| Compound | Symmetry | Case | Theory | Result | experimental value |
|---|---|---|---|---|---|
| Co4P4Se3S | R3 | +1% biaxial strain in the (11-20) plane | HSE | calculated min. direct gap 2.108 eV; strain energy per atom 2.875 meV/atom; half-trace of the in-plane stress tensor (compression negative) 3.361 GPa | - |
| MgZn5Se6 | P3m1 | - | GLLB-SC | calculated min. direct gap 2.536 eV | - |
| C6H3F3 | #15 | - | HSE06+D3(BJ) | calculated min. direct gap 5.777 eV; mh* (harmonic average over directions) 4.580 m0 | - |
| C12H14Cl4N4O2Pt | #2 | under 3 GPa pressure | LDA | calculated min. direct gap 1.617 eV | - |
| orthorhombic SnSe | #62 | strained +6.75% in shear between [100] and [001] | HSE | calculated min. direct gap 1.393 eV | unstrained SnSe (orthorhombic (GeS-type, Pnma)): smallest direct gap 1.07 eV (single crystal, 20 K, photoreflectance) |
| SrBaCs2Te2F2 | #99 | under 1.5 GPa pressure | GW (G₀W₀@HSE06) | calculated min. direct gap 2.690 eV | - |
| wurtzite ZnSe | #186 | uniaxial strain ∥ [1-100]: -1.5% | evGW0@r2SCAN | calculated min. direct gap 2.703 eV | unstrained ZnSe (P63mc): band gap 2.87 eV (single crystal, 15 K, optical transmission) |
| NbPbCaNaO6 | #216 | constrained to the NaSrPbNbO6 lattice | DD-RSH-CAM | calculated min. direct gap 4.462 eV | - |
| Zn5Hg3S6Se2 | #156 | (0001) plane strained biaxially by +1.6% | HSE | calculated min. direct gap 0.840 eV | - |
| TaAuAgLiTe4 | #16 | - | r²SCAN | calculated min. direct gap 1.252 eV | - |
| Ge4SiC3 | Pmm2 | - | HSE | calculated min. direct gap 1.212 eV | - |
| MgCl2 | Fm-3m | - | HSE | calculated min. direct gap 5.028 eV | MgCl2 (R-3m): band gap 7.5 eV (estimated from Cl K X-ray emission and absorption spectra) |